| Compound | Space group | System | experiment | Theory | Calculated smallest direct gap [eV] |
|---|---|---|---|---|---|
| MgZn$_{2}$O$_{3}$ | P3m1 | +3% biaxial strain in the (0001) plane, other dimensions held | MgZn2O3 (alloy, P63mc): band gap 3.99 eV (film, optical transmission) | GGA-PBE | 1.159 |